compound & space group & system & method & remark & magnetization M [Bohr magnetons per atom] & observed \\
\hline
Fe$_5$Al$_3$ & No. 65 & uniaxial strain ε = -0.75% along [001] & DFT-LDA & - & 0.39 & - \\
LiNdSe2 & R-3m & - & r2SCAN meta-GGA & - & 0.75 & - \\
K$_2$MoF$_6$ & No. 164 & - & HSE06 hybrid DFT & - & 0.22 & - \\
ZrV2SeS5 & Cm & - & r²SCAN+rVV10 & - & 0.23 & - \\
BaFe$_4$O$_7$ & No. 176 & - & GGA-PBEsol & not the ground state & 1.00 & - \\
C6H23N3NiO7Se & P-1 & on the lattice of C6H23N3NiO7S & B3LYP & - & 0.05 & - \\
BaLaMn2S5 & P4/mmm & -1.5% biaxial strain in the (001) plane & HSE06 hybrid DFT & - & 1.00 & - \\
Mn$_{13}$Fe$_3$ & No. 38 & (100)-plane biaxial strain: -2.4% & r2SCAN meta-GGA & doubtful: it relaxed to a cell whose proportions differ from the given one's by over 8% & 3.54 & - \\
Co2Fe2PtNi3 & I4mm & - & DFT-LDA & - & 1.36 & - \\
Rh$_5$Co & No. 164 & (0001) in-plane biaxial strain of +1%, no out-of-plane cell relaxation & rVV10 & - & 0.35 & - \\
LaMnIn5 & P4/mmm & +1% biaxial strain in the (100) plane & rMS-RPBEl & - & 0.45 & - \\
Ag$_2$FeSe$_2$O$_6$ & No. 166 & - & PBEsol+SOC & not the ground state & 0.37 & - \\
CeIr$_3$B & No. 221 & (001)-plane biaxial strain: -2.4% & DFT-LDA & - & 0.00 & - \\
MnCoGe & No. 194 & - & DFT-LDA & - & 0.86 & net moment = 0.927 μB/atom \\
ReHfSe4 & Cmmm & - & r2SCAN meta-GGA & - & 0.30 & - \\
Hf5Fe4Ga & P4/mmm & - & GGA-PBEsol & - & 0.10 & - \\